First-principles data

AgNCO [Cmcm] was studied in TPSS (remark: doubtful: it includes the strain energy of another functional's geometry), where its ΔHf equals 0.4 eV atom⁻¹. Within evGW@r2SCAN, CdSc2O4 [Fd-3m] (at 4 GPa) is found to have a calculated min. direct gap of 5.176 eV. ordered Hf1.5Zr3Ti1.5FeSe2 [No. 157] (at 1.5 GPa) was studied in CHGNet 0.3.0 (machine-learned potential), where its volume per atom equals 18 Å³/atom. TiFe3PtNi [Amm2] was studied in PBEsol (remark: doubtful), where its ΔHf equals -0.3 eV atom⁻¹. Within SG4, CuIn6Sb2 [P-62m] is found to have a volume per atom of 24 Å³/atom. CoNiAgCu [No. 25] (+0.5% uniaxial strain along [001]) was studied in MACE-MPA-0 (machine-learned potential), where its volume per atom equals 13 Å³/atom. Within HSE06, U2PdC2 [I4/mmm] is found to have a magnetization M of 0.8 Bohr magnetons per atom. carbon oxysulfide [No. 160] was studied in GW (G0W0 from r2SCAN), where its calculated VBM–CBM gap equals 8.9 eV. Within rVV10, C14H8S6 [No. 14] (at 1 GPa) is found to have a volume per atom of 12 Å³/atom. In the lab, C14H8S6 (P21/c) at ambient pressure shows a volume of 13.42 Å³/atom (298 K, diffraction). Rh5Pt [No. 65] was studied in LDA, where its calculated VBM–CBM gap equals 0.0 eV. Al3BN2P2 [No. 156] was studied in RPA@r2SCAN, where its ΔHf equals -0.8 eV atom⁻¹. Within TASK, GeClF3 [Cmc21] (at 3 GPa) (remark: doubtful) is found to have a harmonic mean of the directional hole effective masses of 5.073 m₀. ZrTa4Mo [No. 38] was studied in MACE-MPA-0 (machine-learned potential) (remark: without LO-TO splitting), where its highest Γ-point phonon frequency equals 167 cm⁻¹. Within PET-OMat-S (machine-learned potential), Ni5Au [No. 123] is found to have a volume per atom of 12 Å³/atom. ordered Mg0.5Hg0.25Cd0.25Se [No. 157] was studied in HSE06, where its ΔHf equals -1.0 eV atom⁻¹. ordered Mg0.5Hg0.5SiAs2 [No. 40] was studied in PBEsol, where its density equals 5.045 g/cc, its average nearest-neighbor distance equals 2.398 angstrom, its cell length a equals 8.249 angstrom, its b equals 8.306 angstrom and its lattice parameter c equals 11.16 angstrom. Sr2AuAsO6 [No. 12] (-1.5% biaxial strain in the (010) plane) was studied in HSE06, where its calculated min. direct gap equals 3.279 eV, its harmonic mean of the directional hole effective masses equals 2.767 m₀, its strain-induced change in total energy equals 4.564 meV atom⁻¹ and its average in-plane stress (tensile positive) equals -3.495 GPa. NpPt [No. 63] (+3% biaxial strain in the (001) plane, other dimensions held) was studied in optB88-vdW, where its DOS near EF (about ±0.2 eV) equals 3.521 states/eV per atom, its average electron speed at the Fermi level equals 1.115 10⁵ m/s, its spin polarisation in the vicinity of the Fermi level equals 82.64 % and its maximum local spin moment equals 3.730 μ_B. Within r2SCAN+D3(BJ), Cu3PO4 [P-3m1] is found to have a volume per atom of 11 Å³/atom. Within r2SCAN, Co3Pt5 [No. 65] (spins alternating (100) planes) is found to have a volume per atom of 14 Å³/atom. Within BEEF-vdW, CaAuGa6 [No. 123] (at 5 GPa) is found to have a calculated VBM–CBM gap of 0.0 eV. Within SevenNet-l3i5+D3(BJ) (machine-learned potential), Mg3Bi2S2Cl8 [C2/m] is found to have a bulk modulus of 31 GPa. Nb2Se5 [Pmmn] was studied in rVV10, where its ΔHf equals -0.4 eV atom⁻¹. Ca3FeNb2O9 [No. 164] (at 6 GPa) was studied in HSE06, where its calculated VBM–CBM gap equals 0.0 eV.